{"formula": "LiCl", "sg": "P63/mmc", "measured": "LiCl (cubic, Fm-3m): formation enthalpy = -408.8 kJ/mol (298 K)", "xc": "PET-OMAD-S+D3(BJ) (machine-learned potential)", "energy of formation [eV/atom]": -1.87}
{"formula": "SnSi2O6", "sg": "C222, No. 21", "xc": "PBEsol", "mean electron mass [m_e]": 0.62}
{"formula": "Li2TiMoO6", "sg": "R3, No. 146", "case": "-1.5% (11-20) biaxial strain", "xc": "PBE", "lattice constant c [Å]": 13.56, "density [g/cm³]": 4.148, "mean distance to the nearest neighbour [Å]": 1.860, "shortest distance from Mo to its first shell of neighbours [Å]": 1.799, "longest distance from Mo to its first shell of neighbours [Å]": 1.817, "strain normal to the (11-20) plane [%]": 0.976}
{"formula": "NbBiO5", "sg": "Cc", "xc": "PBE", "volume [Å³/atom]": 13.4}
{"formula": "TiVO4", "sg": "I-4m2, No. 119", "case": "initialized in the F222 phase", "xc": "PET-OMat-S (machine-learned potential)", "volume [Å³/atom]": 11.6}
{"formula": "CaAgAs", "sg": "P63/mmc, No. 194", "case": "same cell size and shape as SrAgAs", "xc": "LDA", "bulk modulus [GPa]": 44}
{"formula": "TiIrO4", "sg": "I-4m2, No. 119", "case": "uniaxial strain ε = +2% along [110]", "xc": "PBE", "mean transverse strain [%]": -0.833}
{"formula": "W3GeSi5", "sg": "Cm, No. 8", "xc": "PBEsol", "energy of formation [eV/atom]": -0.37}
{"formula": "Zn6S5Te", "sg": "Cm", "case": "-1% uniaxial strain along [100]", "xc": "Stillinger-Weber (force field)", "volume [Å³/atom]": 21.3}
{"formula": "Ag2CoSnS4", "sg": "I-42m", "xc": "PBEsol", "density of states within about 0.2 eV of the Fermi level [states/eV per atom]": 0.443, "spin polarisation near the Fermi level [%]": -56.76, "largest spin moment on one atom [μB]": 1.934}
{"formula": "LaLuAl2O6", "sg": "R32, No. 155", "case": "+2.4% (0001) biaxial strain", "xc": "PBE", "calculated band gap [eV]": 4.84}
{"formula": "MnNbS4", "sg": "Amm2, No. 38", "xc": "LDA", "density of states within about 0.4 eV of the Fermi level [states/eV per atom]": 0.575, "largest spin moment on one atom [μB]": 2.067}
{"formula": "ordered Mo0.75W0.25S2", "case": "2D form, strained +1.6% along both in-plane axes", "xc": "Stillinger-Weber (force field)", "energy relative to the unstrained cell [meV/atom]": 6.001, "mean in-plane stress, positive in tension [N/m]": 2.048}
{"formula": "stannite-type copper zinc germanium selenide", "case": "+2% (001) biaxial strain", "xc": "LDA", "energy relative to the unstrained cell [meV/atom]": 4.059, "mean in-plane stress, positive in tension [GPa]": 1.556}
{"formula": "Ti3O", "sg": "P312, No. 149", "case": "-1% (0001) biaxial strain", "measured": "unstrained Ti3O (P-31c): volume = 13.72 Å³/atom (diffraction)", "xc": "PBEsol", "volume [Å³/atom]": 13.0}
{"formula": "bixbyite yttrium oxide", "case": "4 GPa", "measured": "Y2O3 (cubic, Ia-3) at ambient pressure: band gap = 5.6 eV", "xc": "HSE06@PBE", "calculated smallest direct gap [eV]": 5.941}
{"formula": "Ta9Mn2Os4", "sg": "Cmm2, No. 35", "xc": "PBE", "energy of formation [eV/atom]": -0.24}
{"formula": "Ge3N4", "sg": "I-43d", "xc": "PET-OMAD-S (machine-learned potential)", "energy relative to the P63/m structure [meV/atom]": 46.83}
{"formula": "stishovite (SiO2)", "sg": "P42/mnm", "measured": "formation enthalpy = -874.4 kJ/mol (stishovite, 298 K)", "xc": "PBEsol", "energy of formation [eV/atom]": -2.78}
{"formula": "Ge7Si3", "sg": "R3m", "xc": "PET-MAD-S 1.6 (machine-learned potential)", "bulk modulus [GPa]": 71}
{"formula": "YGa2N3", "sg": "P-3m1", "case": "on the lattice of YSc2N3", "xc": "r2SCAN+rVV10", "lowest optical phonon at the zone centre (negative if imaginary) [cm⁻¹]": -253.3}
{"formula": "Mo3Fe3Al2C2", "sg": "P-4m2, No. 115", "case": "4 GPa", "xc": "PBE", "net moment [μB/atom]": 0.49}
{"formula": "MnSnNBi", "sg": "P3m1, No. 156", "xc": "r²SCAN", "remark": "not the ground state; doubtful: it includes the strain energy of another functional's geometry", "energy of formation [eV/atom]": 0.16}
{"formula": "ordered AlP0.5As0.5", "sg": "Cm, No. 8", "xc": "PET-MAD-S 1.6 (machine-learned potential)", "bulk modulus [GPa]": 73}
{"formula": "Eu3Ti2O7", "sg": "I4/mmm", "xc": "PBE+U", "largest spin moment on one atom [μB]": 6.700}
{"formula": "ordered Sc0.75Al0.25N", "sg": "Cmmm, No. 65", "xc": "PET-MAD-S 1.6+D3(BJ) (machine-learned potential)", "volume [Å³/atom]": 10.4}
{"formula": "Mg2ZnO3", "sg": "P-3m1, No. 164", "case": "uniaxial strain ε = -2% along [0001]", "xc": "GW (G0W0@PBE)", "calculated smallest direct gap [eV]": 5.277}
{"formula": "ordered In0.75Al0.25As0.5P0.5", "sg": "Amm2, No. 38", "xc": "PBEsol+D3", "calculated smallest direct gap [eV]": 0.321}
{"formula": "TaReSn2S8", "sg": "Pmm2, No. 25", "xc": "LDA", "density of states within about 0.4 eV of the Fermi level [states/eV per atom]": 0.339}
{"formula": "CaY6Li", "sg": "P-6m2", "xc": "vdW-DF2", "volume [Å³/atom]": 32.9}
{"formula": "InH2F", "sg": "P4/mmm", "case": "-0.75% uniaxial strain along [001]", "xc": "r²SCAN", "calculated band gap [eV]": 0.00}
{"formula": "Nb3Ru2CoGe3", "sg": "Ima2, No. 46", "xc": "PBE", "volume [Å³/atom]": 15.3}